Task: estimate the PBE+D3(BJ) result for BiAsSTe₂ in R3m (remark: without LO-TO splitting).
Answer: top optical phonon 206 cm-1

Q: What does GFN1-xTB (tight binding) give for ordered AlP₀.₈As₀.₂ in I4̄ (remark: without LO-TO splitting)?
A: The top optical phonon is 398 cm-1.

Task: estimate the PET-OMat-S (machine-learned potential) result for InY₄N₅ in Immm (remark: without LO-TO splitting).
Answer: top optical phonon 547 cm-1

Q: What does GGA-PBEsol give for AlSb in F-43m (-1.2% biaxial strain in the (111) plane) (remark: without LO-TO splitting)?
A: The top optical phonon is 319 cm-1.
In experiments on unstrained AlSb (F-43m), the highest zone-centre phonon is 319 cm⁻¹ (infrared reststrahlen reflectivity).

Q: What does GGA-PBE give for an isolated sheet of SiF₄ (remark: without LO-TO splitting)?
A: The top optical phonon is 1077 cm-1.

Q: What does PET-OMat-S (machine-learned potential) give for Bi₂Cu₂AgNi₃ in Pmm2 (remark: without LO-TO splitting)?
A: The top optical phonon is 220 cm-1.

Q: What does PET-OMAD-S+D3(BJ) (machine-learned potential) give for BiMg₃PAs₂ in P6̄m2 (remark: without LO-TO splitting)?
A: The top optical phonon is 424 cm-1.

Q: What does MACE-MPA-0 (machine-learned potential) give for ScInO₃ in R3c (remark: without LO-TO splitting)?
A: The top optical phonon is 606 cm-1.

Q: What does MACE-MPA-0 (machine-learned potential) give for Ni₃Co₃FeMn in R3̄m (remark: without LO-TO splitting)?
A: The top optical phonon is 281 cm-1.

Task: estimate the PET-OMat-S (machine-learned potential) result for AgScO2 in R-3m (on the lattice of KScO2) (remark: without LO-TO splitting).
Answer: top optical phonon 470 cm-1

Task: estimate the GGA-PBEsol result for anatase (TiO₂) (+1.5% shear strain between [100] and [001]) (remark: without LO-TO splitting).
Answer: top optical phonon 622 cm-1
As measured, unstrained TiO2 (anatase, I41/amd) has a highest zone-centre phonon of 639 cm⁻¹ (powder, Raman).

Q: What does GGA-PBE give for MgCa₃ in Fm3̄m (remark: without LO-TO splitting)?
A: The top optical phonon is 179 cm-1.